First-principles data

We ran rSCAN on Nb3Mo3Al2 (space group R32) ((0001) plane strained biaxially by +2%, remaining dimensions unchanged) and found that its calculated energy gap is 0.00 eV. When hcp Co (space group P63/mmc) (-1.6% biaxial strain in the (0001) plane) is calculated with PBEsol, the mean density of states in a window of roughly ±0.2 eV centred on E_F is 0.838 states/eV per atom, the spin polarisation in the vicinity of the Fermi level is -64.02 %, the largest on-site spin moment is 1.646 μB and the ⟨σ_∥⟩ (tension positive) is -9.610 GPa. Experimentally, unstrained Co (P63/mmc) has an ordered moment of 1.72 μB (for Co, 0 K, neutron diffraction). When RhMnS4 (space group P2_1/c) is calculated with LDA, the volume is 13.7 A^3/atom. We ran r2SCAN on ordered NiGe0.25Si0.75 (space group R3) ((0001)-plane biaxial strain: +1.2%) and found that its strain perpendicular to the (0001) plane is -1.279 %. When KScHf2O6 (space group Amm2) (on the lattice of KScTi2O6) is calculated with TPSS, the calculated energy gap is 3.79 eV. When L11 PtCu (space group R-3m) (+1% uniaxial strain along [0001]) is calculated with LDA (VWN), the mean density of states in a window of roughly ±0.2 eV centred on E_F is 0.436 states/eV per atom and the mean Fermi velocity ⟨v_F⟩ is 7.386 10⁵ m/s. When MoP (space group P4/nmm) is calculated with PBEsol, the E_form is -0.60 eV per atom. We ran PBE on LiOsCa2O6 (space group Fm-3m) (at a pressure of 6 GPa) and found that its volume is 10.9 A^3/atom. When cubic scandium fluoride is calculated with PBEsol (remark: doubtful), the hole effective mass m_h* harmonically averaged over directions is 3.697 m_0. When MnZrO3 (space group R-3) (+1.6% [1-100] uniaxial strain, lateral dimensions fixed) is calculated with PBEsol, the mean nearest-neighbour distance is 2.060 Å, the shortest bond length from Zr to its first coordination sphere is 2.043 Å and the longest Zr–X distance (X = first-shell neighbor) is 2.194 Å. We ran HSE06 on Cs2PbGeBr6 (space group Fm-3m) and found that its calculated energy gap is 1.45 eV. We ran r2SCAN on hcp Sc (space group P63/mmc) and found that its mean density of states in a window of roughly ±0.2 eV centred on E_F is 1.936 states/eV per atom and its mean Fermi velocity ⟨v_F⟩ is 2.358 10⁵ m/s. When A15 trimolybdenum silicide ((110)-plane biaxial strain: -3%) is calculated with SCAN (remark: doubtful), the mean density of states in a window of roughly ±0.2 eV centred on E_F is 0.392 states/eV per atom. We ran HSE06 on zinc-blende AlP (space group F-43m) and found that its calculated smallest direct gap is 4.225 eV. Measurements on it find a smallest direct gap of 3.6 eV (298 K). We ran r2SCAN on Cr4Sn2O9F2 (space group C2/m) and found that its calculated gap between occupied and unoccupied bands at the sampled k-points (may overestimate the band gap, reported as 0 below 0.1 eV) is 0.00 eV. We ran PBEsol on MgZn2O3 (space group P-3m1) (+3% biaxial strain in the (0001) plane) and found that its strain perpendicular to the (0001) plane is -2.116 %. When In3BP2As2 (space group Pmm2) is calculated with LAK, the hole effective mass m_h* harmonically averaged over directions is 0.118 m_0. When hcp palladium (space group P6_3/mmc) is calculated with PBE (remark: without LO-TO splitting), the highest Γ-point phonon frequency is 206 cm⁻¹. When lithium gallium nitride (Li3GaN2) (space group I4_1/amd) is calculated with HSE06@PBE, the calculated smallest direct gap is 2.701 eV. Measurements on Li3GaN2 (Li3AlN2 type, Ia-3) find an optical gap of 4.15 eV (298 K, optical absorbance and photoacoustic). When demicheleite-(I) (BiSI) (space group Pnma) is calculated with r2SCAN+D3(BJ), the a is 8.601 Å, the unit-cell parameter b is 4.173 Å, the lattice parameter c is 10.39 Å, the D_calc is 6.551 g/cm^3, the mean nearest-neighbour distance is 2.799 Å and the shortest bond length from S to its first coordination sphere is 2.594 Å. Experiment gives it a = 8.516, b = 4.176, c = 10.264 Å (powder, 300 K, synchrotron XRD, on the paper's own axes) and a density of 6.6 g/cm³ (paraelectric phase I). When cubic yttrium oxide ((001)-plane biaxial strain: -3%) is calculated with PBEsol, the calculated energy gap is 4.16 eV. Experimentally, unstrained Y2O3 (Ia-3) has a band gap of 5.6 eV (approximate). When rock-salt NaBr (space group Fm-3m) (at 3 GPa) is calculated with PBE0@PBE, the calculated energy gap is 6.48 eV. Measurements on NaBr (NaCl structure, Fm-3m) at ambient pressure find a band gap of 7.5 eV. We ran PBEsol on ordered Cd0.25Zn0.75S (space group Pm) ((100)-plane biaxial strain: -1.6%) and found that its E(ε) − E(0) is 4.880 meV/atom and its ⟨σ_∥⟩ (tension positive) is -2.236 GPa. We ran PBE on Ga2AlP3 (space group Imm2) (keeping the Ga2AlAs3 lattice) and found that its G_H is 42.73 GPa and its E_Hill is 95.65 GPa.